Simulation summary

[vdW-DF] IrCo₂Ni (space group P2₁/m) (remark: doubtful: it includes the strain energy of another functional's geometry): ΔE_f = 0.08 eV per atom
[PET-OMAD-S (machine-learned potential)] YSc₃Al₂N₆ (space group P3m1), P3m1 ordered phase, 8% dissimilar pairs: E_rel (reference: P3m1 ordering, 17% unlike pairs) = 2.483 meV atom⁻¹
[GGA-PBEsol] Hf₂Ti₂VN₅ (space group I4/mmm), at 4 GPa: DOS near E_F (about ±0.2 eV) = 0.472 states/eV per atom
[GGA-PBEsol] cubic lanthanum aluminate (space group Pm3̄m), (001)-plane biaxial strain: +1.5%: D_calc = 6.474 g/cm^3, ⟨d_NN⟩ = 2.049 angstrom, shortest O nearest-neighbour distance = 1.868 angstrom, longest O bond length in the first coordination shell = 1.916 angstrom, strain component in the direction normal to (001) = -1.054 %; vs lab value: unstrained LaAlO3 (perovskite, R-3c): density = 6.532 g/cm³ (from unit-cell volume)
[MACE-MPA-0 (machine-learned potential)] SnZr₃Ge₄ (space group P4̄3m): speed of sound (longitudinal, polycrystalline) = 3.498 km/s, S-wave velocity of the polycrystalline material = 0.891 km/s, Debye temperature Θ_D from the average sound velocity = 98.05 K
[GGA-PBE] BAl₃N₄ (space group P4̄3m): D_calc = 3.269 g/cm^3, ⟨d_NN⟩ = 1.746 angstrom, a-axis length = 4.218 angstrom, ⟨d⟩ from the B site to its 4 NNs = 1.661 angstrom
[DFT-LDA] L12 TiPt₃ (space group Pm3̄m): volume = 14.5 Å3/atom; vs lab value: volume = 14.80 Å³/atom (diffraction)
[SevenNet-l3i5 (machine-learned potential)] HfNb₂N₃ (space group C2/m): ΔE_f = -1.23 eV per atom
[DFT-LDA] Zr₂CN (space group P4/mmm), uniaxially strained by -1.5% along [001]: volume = 11.9 Å3/atom
[r²SCAN] rhombohedral bismuth ferrite (remark: not the ground state): a-axis length = 5.598 angstrom, unit cell dimension c = 13.98 angstrom, D_calc = 8.215 g/cm^3, ⟨d_NN⟩ = 2.011 angstrom, shortest Fe nearest-neighbour distance = 1.944 angstrom, longest Fe bond length in the first coordination shell = 2.170 angstrom; vs lab value: a = 5.564, c = 13.835 Å (296 K, diffraction), density = 8.33 g/cm³ (rhombohedral R3c, powder, X-ray density, XRD Rietveld)
[GGA-PBE] ordered NaTa₀.₅Nb₀.₅O₃ (space group R3), +1% axial strain along [0001] at fixed cross-section: strain energy E_s = 0.600 meV atom⁻¹, σ_uniaxial (tensile > 0) = 1.925 GPa
[GGA-PBEsol] ordered AlP₀.₂₅As₀.₅Sb₀.₂₅ (space group Pmm2), (001)-plane biaxial strain: +2% (remark: doubtful): static relative permittivity = 12.4
[GGA-PBE] InGaO₃ (space group P6₃/mmc), fixed LuGaO₃ cell: ⟨d_NN⟩ = 2.021 angstrom, ⟨d⟩ from the In site to its 6 NNs = 2.245 angstrom
[r²SCAN] InBAsSb (space group R3m): ΔE_f = 0.12 eV per atom
[rigid-ion Morse (force field)] ilmenite-type ZnSnO3 (space group R-3), +3% biaxial strain in the (0001) plane: strain energy E_s = 20.94 meV atom⁻¹, average in-plane stress (tensile positive) = 9.547 GPa
[rev-vdW-DF2] CrVSe2Te2 (space group P-6m2), +3% biaxial strain in the (0001) plane: volume = 22.3 Å3/atom
[r2SCAN+D4] ordered Ga₀.₆Al₀.₄As (space group R3m): calculated bandgap = 1.40 eV; vs lab value: Ga0.6Al0.4As (alloy, F-43m): band gap = 1.92 eV (film, 296 K, band-edge photoluminescence peak energy, composition by AES)
[GGA-PBE] Y₂BiSbO₇ (space group Imma) (remark: doubtful): m_h* (harmonic average over directions) = 1.848 m_e
[HSE] InAsS₂ (space group P6̄m2), fixed InSbS₂ cell: calculated bandgap = 0.00 eV
[GGA-PBEsol] Hf₂ZrCN₂ (space group C2/m), ordered, space group C2/m: volume = 11.8 Å3/atom
[r²SCAN] V₃InN₄ (space group Pm3̄m) (remark: not the ground state): magnetization M = 0.66 μB per atom
[TPSS] corundum-type Mg₄Ta₂O₉: calculated bandgap = 4.30 eV
[rigid-ion Morse (force field)] ordered Sn₀.₅Si₀.₅O₂ (space group P2), uniaxially strained by -1% along [010]: volume = 14.7 Å3/atom
[GGA-PBE] LaNiCdSi (space group Cmmm): ΔE_f = -0.50 eV per atom
[r²SCAN] CoZnSi₂As₂ (space group R3m): calculated bandgap = 0.00 eV
[GGA-PBE] BAl₃N₂P₂ (space group Pm): S-wave velocity of the polycrystalline material = 5.029 km/s, Debye temperature Θ_D from the average sound velocity = 703.7 K
[DFT-LDA] CoFe (space group C2/c) (remark: doubtful: it includes the strain energy of another functional's geometry): energy relative to the ordered P21/m structure = -21.94 meV atom⁻¹
[GGA-PBEsol] ordered PdGe₀.₅Si₀.₅ (space group P2₁), (001)-plane biaxial strain: -2.4%: volume = 15.0 Å3/atom
[r²SCAN] TiTa₂W₂Cr (space group C2/m): volume = 16.2 Å3/atom
[GGA-PBEsol] ZnSe (space group F-43m), on the lattice of ZnS: calculated bandgap = 1.89 eV; vs lab value: unstrained ZnSe (phase not stated): band gap = 2.82 eV (direct (Γ), extrapolated to 0 K)
[GGA-PBEsol] CrFeBr6, sheet, +1.6% biaxial strain in its plane (remark: not the ground state): ⟨d_NN⟩ = 2.491 angstrom, vertical distance between the top and bottom atoms = 2.859 angstrom, shortest Fe nearest-neighbour distance = 2.533 angstrom, longest Fe bond length in the first coordination shell = 2.533 angstrom
[GGA-PBE] SrPbTiSnO6 (space group R3m), -0.75% uniaxial strain along [0001]: a-axis length = 5.712 angstrom, unit cell dimension c = 13.96 angstrom, D_calc = 7.037 g/cm^3, ⟨d_NN⟩ = 2.130 angstrom, shortest Sr nearest-neighbour distance = 2.787 angstrom, longest Sr bond length in the first coordination shell = 2.918 angstrom